At the DFT (PBE) level, Ti2ZrO (100) (Cmmm) (11.7-Å-thick slab) shows a calculated band gap of 0.00 eV.
According to r²SCAN+rVV10, CoFe4 (001) (I4/mmm) (14.3-Å-thick slab) has a work function of 3.80 eV.
At the PBE+SOC level, SnGe (F-43m) shows a density of states within about 0.4 eV of the Fermi level of 0.060 states/eV per atom.
According to DFT (PBEsol), a neutral vacancy on the gallium sublattice (VGa) (next to 4 As) in AlGa2As2Sb (Imm2) (30-atom host supercell) has a calculated widest gap near the Fermi level of 0.374 eV and a calculated gap between filled and empty levels of 0.000 eV.
At the optB86b-vdW level, VTaP2 (Imm2) (remark: doubtful) shows a density of states within about 0.2 eV of the Fermi level of 0.228 states/eV per atom.
Measurements on bulk RuAl (Pm-3m) find a band gap of 0 eV (metallic, no gap). According to DFT (PBE), B2 RuAl (110) (8.4-Å-thick slab) has a calculated band gap of 0.00 eV.
According to r2SCAN meta-GGA, ZnMg3La4 (Im-3m) has a density of states within about 0.4 eV of the Fermi level of 0.956 states/eV per atom, a shear modulus (Hill average) of 22.23 GPa, a Young's modulus (Hill average) of 55.49 GPa, a highest zone-centre vibration of the computed cell of 211.0 cm⁻¹, an energy of mixing from LaZn and LaMg in the Pm-3m structure of 23.96 meV/atom and a Poisson's ratio (Hill average) of 0.248.
According to DFT (PBEsol), InAlPAs (Pm) has a volume of 24.0 Å³ per atom.
According to DFT (PBE), B20 CoGe has a volume of 12.5 Å³ per atom.
According to MACE-MPA-0 (machine-learned potential), YInAl2O6 (R3) has a volume of 11.3 Å³ per atom.
According to PET-MAD-S 1.6 (machine-learned potential), the (100) surface of Na2LiTe3 (Cmcm) (21.1 Å film) has a surface energy of 0.35 J/m².
At the LDA (VWN) level, tetragonal rutile SnO2 (100) (11.9-Å-thick slab) (remark: doubtful: it includes the strain energy of another functional's geometry) shows a surface energy of 1.53 J/m².
According to MACE-MPA-0 (machine-learned potential), a neutral vacancy on the indium sublattice (VIn) in AlInN2 (Cm) ((10-10) biaxial strain ε = +1% (indexed on the ordered crystal's axes), 32 atoms per cell, elemental reference states) has a formation energy of 5.01 eV.
At the r²SCAN+rVV10 level, a nanosheet of GeSb2Se4 (R3m) (1L) (remark: doubtful) shows an ionization potential of 4.98 eV.
As measured, bulk NbC0.5 (alloy, orthorhombic) has a band gap of 0 eV (a metal, no gap). At the optB88-vdW level, the (100) surface of Nb2C (Pnma) (5.4 Å film) shows a calculated band gap of 0.00 eV.
At the DFT (PBEsol) level, a (010) film of CoCuSi2 (about 11 Å thick (on the ordered crystal's own axes)) shows a work function of 4.07 eV.
Experimentally, the (110) surface of GaP (F-43m) has an ionisation energy of 6.01 eV ((110) face). According to HSE06@PBE, cubic GaP (110) (7.7-Å-thick slab) has an ionization potential of 5.80 eV.
According to DFT-LDA, a nanosheet of In2TeSe (R3m) (1L) (remark: doubtful) has an electron affinity of 4.81 eV.
According to DFT (PBEsol), TaW6Mo (P2/m) has a density of states within about 0.4 eV of the Fermi level of 0.436 states/eV per atom.
At the DFT (PBEsol) level, a neutral vacancy on the silicon sublattice (VSi) (next to 5 Si, 3 Ta and 2 W) in W2TaSi6 (C2/m) (27-atom supercell, referenced to the pure elements) shows a formation energy of 3.19 eV.
At the PBE0@PBE level, a nanosheet of GaIn3Se3S (Pm) (3 monolayers) (remark: doubtful) shows an ionization potential of 5.94 eV.
At the DFT (PBE) level, a neutral vacancy on the indium sublattice (VIn) in CuGaInO4 (R3m) (28-atom host supercell) shows a mean outward shift of the defect site's first shell of neighbours of 0.211 Å and a largest shift of a host atom of 0.232 Å.
In the lab, the (001) surface of Cu (Fm-3m) shows a work function of 4.59 eV (fcc, single crystal, (001) face). At the DFT (PBE) level, fcc Cu (001) (10.7-Å-thick slab) shows a work function of 4.17 eV.
At the DFT (PBEsol) level, ilmenite-type BiNaO3 (11-20) (8.4-Å-thick slab) shows a calculated smallest direct gap of 0.956 eV.